DFT results

DFT-r2SCAN predicts that V2WFe2 in R-3m (remark: doubtful) has a bulk elastic modulus of 186 GPa.
PET-MAD-S 1.6 (machine-learned potential) predicts that orthorhombic MgIn2SnN4 in Pmm2, orthorhombic has a bulk elastic modulus of 143 GPa.
PET-MAD-S 1.6 (machine-learned potential) gives monoclinic Mg2Zn5STe6 in Cm, monoclinic a bulk elastic modulus of 45 GPa.
PET-MAD-S 1.6 (machine-learned potential) gives WO2 in Fm-3m a bulk elastic modulus of 288 GPa.
EAM (force field) predicts that rhombohedral MgTi3Fe4 in R-3m, rhombohedral has a bulk elastic modulus of 139 GPa.
DFT-PBEsol predicts that TiFeCoIn in F-43m (on the lattice of TiFeCoAl) has a bulk elastic modulus of 317 GPa.
DFT-r2SCAN gives trigonal Hf3TaBi2As2 in P3m1, trigonal (using the Hf3ZrBi2As2 cell parameters) a bulk elastic modulus of 102 GPa.
SevenNet-0 (machine-learned potential) predicts that SrCaCuO2F2 in Cmcm (on the lattice of SrPbCuO2F2) has a bulk elastic modulus of 64 GPa.
DFT-r2SCAN gives tetragonal Ti2CrIr2NiAl2 in P-4m2, tetragonal (remark: doubtful) a bulk elastic modulus of 196 GPa.
DFT-PBEsol gives orthorhombic IrCo5Al6 in Cmmm, orthorhombic a bulk elastic modulus of 202 GPa.
PET-MAD-S 1.6 (machine-learned potential) predicts that orthorhombic Y5TiZn6 in Immm, orthorhombic has a bulk elastic modulus of 63 GPa.
vdW-DF3-opt2 predicts that SrS3 in P-421m has a bulk elastic modulus of 46 GPa.
PET-MAD-S 1.6+D3(BJ) (machine-learned potential) predicts that Au8SF6 in R-3 has a bulk elastic modulus of 92 GPa.
DFT (LDA) gives monoclinic HfSSe in P2, monoclinic a bulk elastic modulus of 25 GPa.
MACE-MPA-0 (machine-learned potential) gives rhombohedral Ti3MoN4 in R-3m, rhombohedral a bulk elastic modulus of 256 GPa.
DFT-HSE06 gives tetragonal TiPd5Si in P4/mmm, tetragonal a bulk elastic modulus of 191 GPa.
EAM (force field) predicts that orthorhombic FeCo2Pt5 in Cmmm, orthorhombic has a bulk elastic modulus of 253 GPa.
PET-MAD-S 1.6 (machine-learned potential) gives In5As3S3 in Pmm2 a bulk elastic modulus of 34 GPa.
PET-OMat-S (machine-learned potential) predicts that tetragonal triuranium silicide in I4/mmm, tetragonal (Fmmm symmetry prior to relaxation) has a bulk elastic modulus of 130 GPa. Measurements on U3Si (I4/mcm) find a bulk modulus of 101.8 GPa.
DFT-r2SCAN gives orthorhombic Ag2Sn in Cmcm, orthorhombic (using the Ag2Al cell parameters) a bulk elastic modulus of 196 GPa.
DFT-PBEsol predicts that CdTaNi2 in P4/mmm has a bulk elastic modulus of 150 GPa.
DFT-r2SCAN predicts that orthorhombic V2RhPt in Cmmm, orthorhombic has a bulk elastic modulus of 261 GPa.
MACE-MPA-0 (machine-learned potential) gives Hf3Bi2Sb in Cmcm a bulk elastic modulus of 83 GPa.
DFT-PBEsol predicts that cubic LiIn3 in Pm-3m, cubic has a bulk elastic modulus of 42 GPa.